Calculated properties

* Fe4TiSi3 (P4/mmm), (001) in-plane biaxial strain of -2%: LDA density of states within about 0.2 eV of the Fermi level 0.257 states/eV per atom
* Ba4YAsO8 (Cmmm): r2SCAN (remark: doubtful: two programs disagree under PBEsol) calculated smallest direct gap 3.863 eV
* BaGa2B2Se7 (R32): TM volume 32.3 Å³ per atom
* TlGaF6 (R-3): WC mean electron effective mass 0.54 electron masses
* PtNi3O6 (R3): PBEsol (remark: not the ground state) largest spin moment on one atom 1.245 μB
* YPd5Se (P4/mmm), [001] axis strained uniaxially by +3%: LDA reflectance at 589 nm 54.98 %, refractive index at 589 nm 3.205, extinction coefficient at 589 nm 3.285, refractive index at 193 nm 1.351, extinction coefficient at 193 nm 1.731
* Ba2InSnP (P21/m): SevenNet-0 (machine-learned potential) (remark: without LO-TO splitting) highest zone-center phonon frequency 215 cm⁻¹
* LiNiO6I (P312): LDA+U (remark: without LO-TO splitting) highest zone-center phonon frequency 670 cm⁻¹
* Mn4Hg2S5Se (P3m1): PBEsol volume 23.1 Å³ per atom
* Au8Ba2Bi3P (Pm): r2SCAN (remark: doubtful: it includes the strain energy of another functional's geometry) formation energy -0.28 eV per atom
* RuAgCu2 (P2/m), under biaxial strain of +3.6% in the (001) plane, other dimensions fixed: OFR2 density of states within about 0.2 eV of the Fermi level 0.535 states/eV per atom, mean Fermi velocity 4.398 10⁵ m/s, energy relative to the unstrained cell 43.82 meV/atom, mean in-plane stress, positive in tension 13.09 GPa
* beta-SiC: TPSS (remark: doubtful: it includes the strain energy of another functional's geometry) energy relative to the P63mc structure 0.53 meV/atom
* YHfFe2CGe2 (Cm): PET-OMat-S (machine-learned potential) formation energy -0.54 eV per atom
* In3AlSb4 (Pc): HSE06 calculated band gap 0.75 eV
* A15 Nb3Sb: r2SCAN volume 18.4 Å³ per atom [observed: volume 18.19 Å³/atom (diffraction)]
* Ni2AuAgPb4 (P2/m): HSE06 bulk modulus 73 GPa
* TlGeTe3 (P21/m): r2SCAN (remark: doubtful: the cell's symmetry or starting geometry may have kept it from a lower structure) lattice constant a 5.676 Å, lattice constant b 4.330 Å, lattice constant c 12.98 Å, density 6.889 g/cm³, mean distance to the nearest neighbour 2.852 Å, β of the conventional cell 94.11 °
* Ba2Co3Sb2O2 (I4/mmm): PET-OMat-S (machine-learned potential) (remark: doubtful: it relaxed to a cell whose proportions differ from the given one's by over 8%) shear modulus (Hill average) 37.53 GPa, Young's modulus (Hill average) 94.95 GPa, elastic constant C11 112.2 GPa, elastic constant C12 49.14 GPa, elastic constant C13 48.92 GPa, elastic constant C33 90.88 GPa
* Ta3Co4Ge2Si2 (Immm): r2SCAN formation energy -0.42 eV per atom
* CoCu7 (P-6m2): PBEsol formation energy 0.30 eV per atom
* K3GaF6 (I4/m), at the lattice parameters of K3AlF6: TASK calculated band gap 9.96 eV
* Re3Si (Fm-3m): LDA (VWN) density of states within about 0.2 eV of the Fermi level 0.806 states/eV per atom, mean Fermi velocity 3.878 10⁵ m/s
* CSe2 (P-3m1): BEEF-vdW volume 17.8 Å³ per atom
* P2O3 (Cmc21): rSCAN calculated smallest direct gap 4.304 eV